DFT results

Compound; Symmetry; Case; Functional; Remark; Result; experiment
orthorhombic GeSc2Te4; Cmme, #67; -; PW91; doubtful: it includes the strain energy of another functional's geometry; energy relative to the I-4m2 order 7.910 meV/atom; -
BiNbO4; Pnna; -; DFT (PBEsol); -; "lattice constant a 5.693 Å; lattice constant b 11.66 Å; lattice constant c 4.992 Å; density 7.334 g/cm³; mean distance to the nearest neighbour 1.950 Å"; "a = 5.683, b = 11.717, c = 4.985 Å (diffraction, on the paper's own axes); BiNbO4 (phase not stated): density 7.297 g/cm³ (from XRD lattice parameters)"
orthorhombic ScInAl2N4; Imma, #74; Imma order with 46% unlike pairs; DFT (PBEsol); -; formation energy -1.07 eV/atom; -
hexagonal RuMoP; P-62m, #189; -; optB88-vdW; -; density of states at the Fermi level 0.774 states/eV per atom; -
rhombohedral ordered Ga0.5Al0.5N; R-3m, #166; at 6 GPa; GW (G0W0 from PBE); -; calculated smallest direct gap 4.438 eV; -
trigonal Rb2Li2TeSe3; P3m1, #156; at 0.5 GPa; DFT (PBE); -; "lattice constant a 5.030 Å; lattice constant c 11.62 Å; density 3.583 g/cm³; mean distance to the nearest neighbour 2.894 Å"; -
orthorhombic OsSe2; Pnnm, #58; -; DFT (PBE); -; calculated band gap 0.39 eV; -
As4P3Br3; -; two-dimensional crystal, -1.2% uniaxial strain along a shortest lattice vector; DFT (PBE); -; "lattice constant a 3.605 Å; lattice constant b 24.74 Å; mean distance to the nearest neighbour 2.504 Å; height between the outermost atoms 4.287 Å; shortest distance from Br to its first shell of neighbours 2.657 Å; longest distance from Br to its first shell of neighbours 2.815 Å"; -